Calculated properties

According to r2SCAN meta-GGA, Ag2Ga2SSe3 (C2, No. 5) (remark: doubtful) has an average high-frequency dielectric constant of 7.314 and a directionally averaged long-wavelength refractive index of 2.704.
At the r²SCAN+D3(BJ) level, K2CsSbO4 (I-4, No. 82) shows a formation energy of -1.69 eV atom⁻¹.
According to DFT (PBEsol), Na2InPb (F-43m, No. 216) has a lowest Γ-point phonon frequency excluding acoustic modes (imaginary reported as negative) of 69.97 cm⁻¹.
At the MACE-MPA-0 (machine-learned potential) level, L10 CoPt shows a lowest Γ-point phonon frequency excluding acoustic modes (imaginary reported as negative) of 146.8 cm⁻¹.
At the r²SCAN+D3(BJ) level, GaSBr (Pmn21, No. 31) shows a formation energy of -1.03 eV atom⁻¹.
According to DFT (PBEsol), In4SbP3 (Cm, No. 8) has a formation energy of -0.13 eV atom⁻¹.
At the OFR2 level, LuNbS4 (P2/c, No. 13) shows a formation energy of -1.43 eV atom⁻¹.
According to DFT (PBEsol), 3R-CuInO2 (uniaxial ε_[11-20] = +1.5%, ε_⊥ = 0) (remark: without LO-TO splitting) has a maximum zone-center phonon frequency (no LO-TO splitting) of 645 cm⁻¹. In experiments on unstrained CuInO2 (3-layer polytype, R-3m), the highest zone-centre phonon is 678 cm⁻¹ (powder, Raman).